First-principles data

vdW-DF-C09 gives Cr2GaN (No. 160) (ferromagnetic) (remark: doubtful: it includes the strain energy of another functional's geometry) a formation energy per atom of -0.48 eV/atom.
GGA-PBEsol gives dibarium ferrite (Ba2Fe2O5) (No. 123) (remark: not the ground state; doubtful) a volume of 13.3 Å3/atom.
DFT-LDA predicts that Y2ScGaN4 (No. 25) (lattice parameters set to Y2ScInN4 values) has a calculated smallest valence-to-conduction band gap at the same k-point of 0.528 eV.
r²SCAN gives Cd3SnSe2Te2 (No. 160) a formation energy per atom of -0.47 eV/atom.
PET-OMat-S (machine-learned potential) predicts that FeCo4Al5 (P4/mmm) has a volume of 11.6 Å3/atom.
PET-OMat-S (machine-learned potential) predicts that RbInS2 (No. 166) (remark: without LO-TO splitting) has an ω_max(Γ) of 266 cm-1.
r²SCAN+rVV10 gives TiMoS2Te2 (No. 187) an a-axis length of 3.384 Å, a unit-cell parameter c of 13.37 Å, a density ρ of 5.800 g/cc and a mean nearest-neighbour distance of 2.595 Å.
SevenNet-l3i5 (machine-learned potential) gives CaLaZn (No. 107) a bulk modulus of 22 GPa.
GGA-PBEsol predicts that In2Al6AsPSb6 (No. 8) (biaxially strained by -3% in the (001) plane) has a strain energy per atom of 19.05 meV/atom and a mean biaxial stress (tension positive) of -3.642 GPa.
rVV10 gives C12H4F4I2O2 (P-1) a bulk modulus of 13 GPa.
r²SCAN predicts that ScInGaTiO6 (No. 146) (lattice parameters set to ScInGaCrO6 values) has a calculated bandgap energy of 0.00 eV.
r²SCAN+D3(BJ) gives C5H5ClIP (P21/m) (remark: doubtful) a directionally averaged hole effective mass (harmonic mean) of 2.214 mₑ.
GFN1-xTB (tight binding) predicts that TaPt7 (No. 139) has an elastic tensor component C44 of 20.34 GPa, a ν_VRH of 0.434, a longitudinal wave velocity of the polycrystalline aggregate of 3.512 km/s, a transverse sound velocity vt of the polycrystalline aggregate of 1.200 km/s and a Debye temperature from elastic constants of 159.1 K.
Stillinger-Weber (force field) predicts that CdHg2Zn2Te5 (R3m) has a volume of 31.5 Å3/atom.
HISS predicts that TaW3Cu2 (No. 65) (-1.5% axial strain in the [010] direction) has a volume of 14.9 Å3/atom.
MACE-MPA-0 (machine-learned potential) gives 87R-SiC (R3m) (-0.75% uniaxial strain along [1-100]) a volume of 10.5 Å3/atom. Experiment gives unstrained SiC (R3m) a volume of 10.35 Å³/atom (diffraction).
PBEsol+DMFT predicts that TaTiW2 (No. 123) has a largest lasting magnetic moment of any d shell in the paramagnetic regime of 0.136 μ_B, a maximum equal-time d-shell moment of 1.591 μ_B and a quasiparticle mass enhancement factor m*/mb of 1.043.
r²SCAN+SOC gives In7Pb5 (No. 25) a volume of 28.6 Å3/atom.
MACE-MPA-0 (machine-learned potential) gives HfTiCSi (No. 160) a volume of 14.4 Å3/atom.
DFT-LDA predicts that palmierite-type Ba3Nb2O8 (R-3m) has an effective mass of electrons of 0.43 mₑ.
r²SCAN predicts that KAgCl3 (No. 167) (R3c starting geometry) has a formation energy per atom of -1.25 eV/atom.
GGA-PBEsol predicts that ScAgIn2 (No. 221) has an electronic density of states near the Fermi level (within about 0.4 eV) of 0.543 states/eV per atom and a total-energy difference E − E(ordered Fm-3m) of -3.147 meV/atom.
r²SCAN predicts that Sr2Cu2GaGe3 (Amm2) has an electronic density of states near the Fermi level (within about 0.2 eV) of 0.379 states/eV per atom.
DFT-LDA predicts that IrCo4Al5 (P4/mmm) has a volume of 11.5 Å3/atom.